First-principles data

When tetragonal Ti6Ga2C (#123) (uniaxially strained by +1% along [001]) is calculated with HSE06, the calculated band gap is 0.00 eV.
We ran rVV10 on RhPI2 (P3m1) and found that its calculated band gap is 0.00 eV.
We ran r²SCAN+SOC on NiAs-type PtSn (P63/mmc) and found that its calculated band gap is 0.00 eV. Measurements on it find a band gap of 0 eV (B8_1, a metal, no gap).
We ran HSE03 on In2Ga2As3Sb (Amm2) and found that its calculated band gap is 0.00 eV.
When NbTaAl6 (P4/mmm) is calculated with HSE06, the calculated band gap is 0.00 eV.
We ran vdW-DF-C09 on tetragonal YZnAsO (#129) and found that its calculated band gap is 1.25 eV. When it is measured, the band gap is 1.9 eV (optical).
We ran LDA on half-Heusler YNiBi (#216) and found that its calculated band gap is 0.21 eV.
When rhombohedral BAlN2 (#160) is calculated with PBEsol, the calculated band gap is 2.77 eV.
When tetragonal InNbO3 (#99) is calculated with GW (G0W0 from PBE), the calculated band gap is 2.28 eV.
When spinel CdIn2O4 (Fd-3m) (-1% biaxial strain in the (110) plane) is calculated with LMBJ, the calculated band gap is 3.31 eV.
When monoclinic Pt4Pd4ZnAg (#12) is calculated with HSE06, the calculated band gap is 0.00 eV.
When trigonal TaNb4CN4 (#156) is calculated with HISS, the calculated band gap is 0.00 eV.
We ran HSE06 on orthorhombic ordered AlP0.5Sb0.5 (#26) and found that its calculated band gap is 1.48 eV.
We ran PBEsol on Zr3PtPd2Al3 (P-62m) and found that its calculated band gap is 0.00 eV.
When β-hafnium molybdate is calculated with HSE06, the calculated band gap is 4.44 eV.
We ran HSE06 on Ru2GaAl (Fm-3m) and found that its calculated band gap is 0.00 eV.
When 2H-MoTe2 (P63/mmc) (-1% uniaxial strain along [11-20]) is calculated with HSE06, the calculated band gap is 1.21 eV. In experiments on unstrained MoTe2 (2H, P63/mmc), the band gap is 1.0 eV (bulk, indirect).
When rhombohedral Ba3MoO6 (#148) is calculated with GW (G0W0 from HSE06), the calculated band gap is 4.34 eV.
We ran PBEsol on hexagonal KCdSb (#194) (remark: doubtful: the gap is so narrow that the bands may be crossed or inverted) and found that its calculated band gap is 0.13 eV.
When cubic LaAgGaIn (#216) is calculated with PBEsol+D3(BJ), the calculated band gap is 0.00 eV.
When SrZrTeO6 (P312) is calculated with WC, the calculated band gap is 2.62 eV.
We ran HSE12 on GaZn5 (P-3m1) and found that its calculated band gap is 0.00 eV.
When kesterite-type copper zinc silicon sulfide is calculated with HSE06, the calculated band gap is 2.99 eV. As measured, Cu2ZnSiS4 (orthorhombic, wurtzite-derived, Pmn21) has a band gap of 2.94 eV.
We ran ωB97X on orthorhombic CaSe3 (#41) and found that its calculated band gap is 5.56 eV.
When rhombohedral ordered In0.2Ga0.8P0.4As0.6 (#160) (ε_biax = -1.2% in the (0001) plane) is calculated with r²SCANh, the calculated band gap is 1.66 eV.
We ran HSE06 on tetragonal ordered Mg0.5Cd0.5GeAs2 (#82) (uniaxially strained by -1% along [100]) and found that its calculated band gap is 1.06 eV.
We ran r²SCAN+rVV10 on trigonal ordered Ti0.5Zr0.5S0.5Se1.5 (#156) (fixed TiPtSSe3 cell) and found that its calculated band gap is 0.00 eV.
When trigonal zinc silicon nitride (#156) (uniaxially strained by +1.5% along [11-20]) is calculated with DD-PBE0, the calculated band gap is 2.01 eV.
We ran HSE06 on rhombohedral V2CGa (#166) and found that its calculated band gap is 0.00 eV.
We ran r2SCAN on LiTaRuSi (F-43m) and found that its calculated band gap is 0.74 eV.
We ran HSE06 on tetragonal BiCuSeO (#129) (ε_biax = -0.75% in the (001) plane) and found that its calculated band gap is 1.30 eV. When unstrained BiCuSeO (ZrSiCuAs type, P4/nmm) is measured, the band gap is 0.8 eV (indirect).
We ran HSE06 on cubic LiAg3TiSe4 (#215) and found that its calculated band gap is 2.13 eV.